Calculated properties

the yttrium thorium nitride YThN<sub>2</sub> in R-3m was studied in r²SCAN+rVV10, where its shear modulus equals 104 GPa and its Young's modulus equals 259 GPa.
Within r²SCAN+rVV10, GeS in P2<sub>1</sub>/c is found to have a volume of 21.6 Å³ per atom. Experiment gives GeS (Pnma) a volume of 20.48 Å³/atom (diffraction).
Within r²SCAN, the scandium aluminum nitride Sc<sub>16</sub>Al<sub>5</sub>N<sub>12</sub> in Pmma is found to have a calculated band gap of 0.00 eV.
K5Pa4Ir12Si12 in Cmmm was studied in r²SCAN+rVV10, where its net moment equals 0.00 μB per atom.